Computed values

[DFT (PBE)] orthorhombic ErMn6Al6 (Immm, #71): average volume per atom = 14 Å3/atom
[DFT (PBE)] cubic Ni2Zn3Si (Fd-3m, #227): average volume per atom = 13 Å3/atom
[PBE+D3(BJ)] NbWS2Se2 (P-6m2): average volume per atom = 19 Å3/atom
[DFT (PBEsol)] 15R-SiC (R3m, #160), +1.2% (0001) biaxial strain: average volume per atom = 11 Å3/atom [lab value: unstrained SiC (P3m1): volume 10.33 Å³/atom (diffraction)]
[MACE-MPA-0 (machine-learned potential)] cubic Pt3Au (Pm-3m, #221): average volume per atom = 16 Å3/atom
[GFN1-xTB (tight binding)] rhombohedral ordered AlP0.25As0.75 (R3m, #160): average volume per atom = 22 Å3/atom
[DFT (PBE)] hexagonal RbLiSO4 (P63, #173): average volume per atom = 16 Å3/atom [lab value: RbLiSO4 (P21/c): volume 15.01 Å³/atom (diffraction)]
[Tersoff (force field)] rhombohedral ordered Ge0.25Si0.75 (R3m, #160), +1.5% (0001) biaxial strain: average volume per atom = 21 Å3/atom
[MS2] trigonal ScAl2N3 (P3m1, #156): average volume per atom = 12 Å3/atom
[SevenNet-0 (machine-learned potential)] Ti2Si3C3Sn2 (R3m): average volume per atom = 16 Å3/atom
[Tersoff (force field)] tetragonal ordered Ge0.1Si0.9 (I-4m2, #119), +1.6% axial strain in the [100] direction: average volume per atom = 20 Å3/atom
[DFT (PBEsol)] orthorhombic MnFe2Pd4Pt5 (Pmm2, #25): average volume per atom = 14 Å3/atom
[DFT (PBE)] trigonal Co4Cu3Al7 (P3m1, #156): average volume per atom = 13 Å3/atom
[MACE-MPA-0 (machine-learned potential)] tetragonal K2SnBr6 (P4/mnc, #128): average volume per atom = 36 Å3/atom
[SCAN] cubic Cs3Sr (Pm-3m, #221): average volume per atom = 95 Å3/atom
[LAK] tetragonal NbAs (I41md, #109): average volume per atom = 18 Å3/atom [lab value: volume 17.39 Å³/atom (diffraction)]
[DFT-LDA] Ge2SeTe (Cm), -2% biaxial strain in the (010) plane: average volume per atom = 23 Å3/atom
[r2SCAN meta-GGA] rhombohedral ZrTiNb2N4 (R3m, #160), +2% (0001) biaxial strain: average volume per atom = 11 Å3/atom
[DFT (PBE)] monoclinic Si2CGe (Cm, #8): average volume per atom = 15 Å3/atom
[DFT (PBE)] hexagonal Na3Er3NiAs4 (P63mc, #186): average volume per atom = 22 Å3/atom
[DFT (PBE)] L12 PtNi3: average volume per atom = 12 Å3/atom
[DFT (PBE)] rhombohedral Zr3NbC4 (R-3m, #166), +1.2% axial strain in the [1-100] direction: average volume per atom = 13 Å3/atom
[DFT (PBE)] CdHgTe2 (P-6m2), at 1 GPa: average volume per atom = 34 Å3/atom
[DFT (PBEsol)] tetragonal ordered In0.5Al0.5P (P-4m2, #115), -2% axial strain in the [001] direction: average volume per atom = 23 Å3/atom
[AM05] R-Nb2O5 (C2/m): average volume per atom = 14 Å3/atom [lab value: volume 14.64 Å³/atom (diffraction)]
[PET-OMAD-S (machine-learned potential)] rock-salt TiN, +1.5% axial strain in the [001] direction: average volume per atom = 9 Å3/atom [lab value: unstrained TiN (Fm-3m): volume 9.51 Å³/atom (diffraction)]
[Stillinger-Weber (force field)] trigonal ordered CdS0.5Se0.5 (P3m1, #156), P3m1 ordering, 50% unlike pairs: average volume per atom = 26 Å3/atom
[PET-OMat-S (machine-learned potential)] PtCoO2 (R-3m), -1.5% uniaxial strain along [11-20]: average volume per atom = 10 Å3/atom
[DFT (PBE)] cubic Ti (Im-3m, #229): average volume per atom = 17 Å3/atom [lab value: volume 17.68 Å³/atom (298 K, diffraction)]
[r2SCAN meta-GGA] C15 CaNi2 (Fd-3m, #227): average volume per atom = 15 Å3/atom
[rev-vdW-DF2] trigonal WSn2S6 (P-3m1, #164): average volume per atom = 21 Å3/atom
[DFT (PBE)] tetragonal Co2AgAl2 (I4/mmm, #139): average volume per atom = 14 Å3/atom